Computed values

We ran r2SCAN+SOC on a neutral Zr monovacancy (VZr) in trigonal HfZr2B6 (P-31m) (periodic cell with 27 atoms) and found that its density of states within about 0.4 eV of the Fermi level is 0.174 states/eV per atom.
When rhombohedral Na2UI6 (R-3) is calculated with HSEsol, the largest spin moment on one atom is 2.053 μB.
When the monoclinic Cs2BaCd2Te4(0 1 0) surface (C2/m) (9.4 Å thick) is calculated with DFT-PBEsol, the electron affinity is 2.72 eV.
When triclinic GeC2Sn3Si2 (P1) is calculated with PET-MAD-S 1.6 (machine-learned potential), the energy of formation is 0.44 eV per atom.
When the (1 1 0) surface of orthorhombic LiO (lithium peroxide) (Pnma) (7.9 Å thick) is calculated with hybrid DFT (HSE06), the calculated band gap is 4.20 eV. Experimentally, bulk LiO (P63/mmc) has an optical gap of 3.0 eV (powder, 295 K, UV/Vis diffuse reflectance).
When rhombohedral Cd2SSe (R3m) is calculated with DFT-PBEsol, the calculated band gap is 0.60 eV.
When the (010) surface of La3FeC3 (Cmcm) (10.6 Å film) is calculated with HSE03, the calculated band gap is 0.00 eV.
We ran DFT (r2SCAN) on trigonal Ga2AlN2As (P3m1) and found that its lattice constant a is 3.401 Å and its lattice constant c is 17.15 Å.
When the hexagonal SrAuAg(11-20) surface (P-6m2) (7.1 Å thick) is calculated with hybrid DFT (HSE06), the calculated band gap is 0.00 eV.
We ran DFT (r2SCAN) on the tetragonal InSn2Sb(1 1 0) surface (I-42d) (4.6 Å thick) and found that its surface energy is 0.50 J/m².
When orthorhombic CrSi2 (chromium disilicide) (Fddd) is calculated with DFT-PBEsol, the volume is 11.6 Å³ per atom. In experiments on CrSi2 (P6422), the volume is 12.02 Å³/atom (diffraction).
When the hexagonal LaH3O3(0001) surface (5.7 Å thick) is calculated with r2SCAN+D3(BJ)+SOC, the calculated band gap is 4.68 eV.
We ran DFT (r2SCAN) on Ag substituting for Co in Co2AlSi2 (P-3m1) (1 in 12) and found that its substitution energy is 2.50 eV.
When the (100) surface of Sc2Pt5Zn (Pbam) (5.6 Å film) is calculated with r2SCAN+SOC (remark: doubtful: it includes the strain energy of another functional's geometry), the surface energy is 2.02 J/m².
When Ba4Ag3Cu (Pmm2) is calculated with hybrid DFT (HSE06), the density of states within about 0.4 eV of the Fermi level is 0.627 states/eV per atom.
We ran WC on the monoclinic Hf2TiN2(0 0 1) surface (C2/m) (22.5 Å thick) and found that its work function is 2.34 eV.
We ran DFT (r2SCAN) on the orthorhombic MnGaB(1 1 0) surface (Cmmm) (11.1 Å thick) and found that its density of states within about 0.2 eV of the Fermi level is 0.367 states/eV per atom, its spin polarisation near the Fermi level is -1.37 % and its largest spin moment on one atom is 2.882 μB.
When vanadium incorporated on the Zn sublattice in zincblende zinc telluride (doped with 6.25% vanadium) is calculated with hybrid DFT (HSE06), the calculated widest gap near the Fermi level is 1.022 eV, the calculated gap between filled and empty levels is 0.680 eV, the net spin moment of the cell is 3 μB and the largest spin moment on one atom is 2.632 μB. In the lab, undoped ZnTe (zinc blende, F-43m) shows a band gap of 2.25 eV.
We ran mTASK on 6R-tantalum disulfide and found that its density of states within about 0.4 eV of the Fermi level is 0.466 states/eV per atom.
We ran DFT (r2SCAN) on the (11-20) surface of CsScGeBr6 (P312) (7.0 Å film) and found that its ionization potential is 6.97 eV.
We ran DFT (r2SCAN) on tetragonal CaYPt2 (P4/mmm) and found that its volume is 21.1 Å³ per atom.
We ran r2SCAN+SOC on the orthorhombic CsUAuSe3(1 1 0) surface (Cmcm) (8.0 Å thick) and found that its electron affinity is 3.91 eV.
We ran hybrid DFT (HSE06) on CaMgGa2Al (I-4m2) and found that its calculated band gap is 0.00 eV.
When a neutral Se vacancy (site 6 of 7) in In2Ga6Se7S (P3m1) (48-atom cell) is calculated with HSE06+D3(BJ), the calculated widest gap near the Fermi level is 0.872 eV and the calculated gap between filled and empty levels is 0.872 eV.
When the ilmenite-type calcium stannate(11-20) surface (8.3 Å thick) is calculated with BLYP, the ionization potential is 5.83 eV. In experiments on CaSnO3 (Pnma), the ionisation energy is 8.207 eV (film, 17 nm, in situ UPS).
When O incorporated on the B sublattice (OB) (7-fold site) in hexagonal FeB4 (iron tetraboride) (P63/mmc) (1 in every 32 substituted) is calculated with hybrid DFT (HSE06) (remark: doubtful), the substitution energy is 0.75 eV.
We ran DFT-PBEsol on Au12InSb3 (Fmm2) and found that its density of states within about 0.4 eV of the Fermi level is 0.305 states/eV per atom.
We ran DFT-PBEsol on KNaTa2S6 (Cm) and found that its density is 4.611 g/cm³, its mean distance to the nearest neighbour is 2.471 Å, its lattice constant a is 8.830 Å, its lattice constant b is 8.863 Å, its lattice constant c is 5.672 Å and its β of the conventional cell is 90.31 °.
We ran WC on As incorporated on the S sublattice (AsS) (site 1 of 3) in hexagonal gallium(III) sulfide (P61) (1 in every 18 substituted) (remark: doubtful: it includes the strain energy of another functional's geometry) and found that its substitution energy is 1.86 eV.
When Al substituting for Sn in Ba5Ga5Sn (P-6m2) (1 in 4) is calculated with PET-OMAD-S (machine-learned potential), the substitution energy is 1.72 eV.
We ran r2SCAN+D3(BJ)-ATM on monoclinic NbTeSe (Cm) and found that its volume is 25.2 Å³ per atom.
We ran PBEsol+DMFT on a neutral Ge vacancy in La3CoGa3Ge2 (P31m) (27-atom cell) and found that its largest lasting moment of a d shell in the paramagnet is 0.252 μB and its largest instantaneous moment of a d shell is 1.487 μB.